| compound | space group | system | method | remark | result | lab value |
|---|---|---|---|---|---|---|
| tetragonal IrRu2Hf3 | P4/mmm | - | HSE06 | - | energy of formation -1.0 eV/atom | - |
| monoclinic PbGe5 | P21/m | - | r2SCAN+SOC | - | density of states within about 0.4 eV of the Fermi level 0.074 states/eV per atom | - |
| orthorhombic PtFe3 | Pmmn | - | PET-OMat-S (machine-learned potential) | - | volume 12 Å³/atom | PtFe3 (Pm-3m): volume 12.97 Å³/atom (diffraction) |
| MoWCo8Pt2 | Pmn21 | 2 + 2 superlattice | r2SCAN | doubtful | density of states within about 0.4 eV of the Fermi level 0.926 states/eV per atom; spin polarisation near the Fermi level -47.75 %; largest spin moment on one atom 1.879 μB | - |
| tetragonal BaCsSb | P4/nmm | - | PBEsol | - | mean electron mass 0.26 m_e | - |
| A15 IrMo3 | - | - | optB88-vdW | doubtful: it includes the strain energy of another functional's geometry | energy of formation -0.1 eV/atom | - |
| wolframite-type MoMgO4 | P2/c | - | PBEsol | - | mean electron mass 1.80 m_e | - |
| cubic NiIrSc2 | Fm-3m | - | RPA@PBEsol | doubtful: it includes the strain energy of another functional's geometry | energy of formation -0.8 eV/atom | - |
| trigonal ordered Ba0.5Sr0.5At2 | P-3m1 | (2,2) superlattice | HSE06+D3 | - | density 5.567 g/cm³; mean distance to the nearest neighbour 3.459 Å; lattice constant a 5.002 Å; lattice constant c 29.32 Å; mean distance from Sr to its 6 nearest neighbours 3.409 Å; mean distance from Ba to its 6 nearest neighbours 3.509 Å | - |
| Zn2PN3 | Cmc21 | - | PBEsol | - | mean electron mass 0.33 m_e | - |
| monoclinic NiMnZr8 | C2/m | (1,1) superlattice | LDA | doubtful: it includes the strain energy of another functional's geometry | energy of formation 0.0 eV/atom | - |
| Cu3AsSe2S2 | Cmm2 | 1 + 1 superlattice | r2SCAN | - | density of states within about 0.4 eV of the Fermi level 0.400 states/eV per atom | - |